DFT results

ordered InGa0.5Al0.5O3 (space group P-6m2), at a pressure of 6 GPa / GGA-PBE / volume: 11.3 Å³ per atom
Ga3PAsSb (space group P3m1), on the lattice of In3PAsSb / GGA-PBEsol / bulk modulus: 19 GPa
HfNb3O8 (space group Cmmm), uniaxial ε_[100] = +1.6%, ε_⊥ = 0 / GGA-PBE / density of states within about 0.4 eV of the Fermi level: 0.550 states/eV per atom
ordered Ga0.25Al0.75As0.75Sb0.25 (space group R3m) / r2SCAN+SOC / calculated band gap: 0.36 eV
ordered Ga0.6Al0.4N (space group I-4m2) / HSE06 hybrid DFT / calculated band gap: 3.90 eV [experiment: Ga0.6Al0.4N (alloy, wurtzite, P63mc): band gap 4.22 eV (film, 295 K, optical transmission)]
MgAuP (space group P-62m), constrained to the MgAgP lattice / GGA-PBE / mean distance to the nearest neighbour: 2.596 Å / mean distance from the Au site to its 4 nearest neighbours: 2.616 Å
AgO (space group P42/mmc) / r2SCAN meta-GGA / volume: 14.5 Å³ per atom [experiment: AgO (C2/c): volume 13.33 Å³/atom (diffraction)]
PtSO (space group R3m) / rev-vdW-DF2 / volume: 17.1 Å³ per atom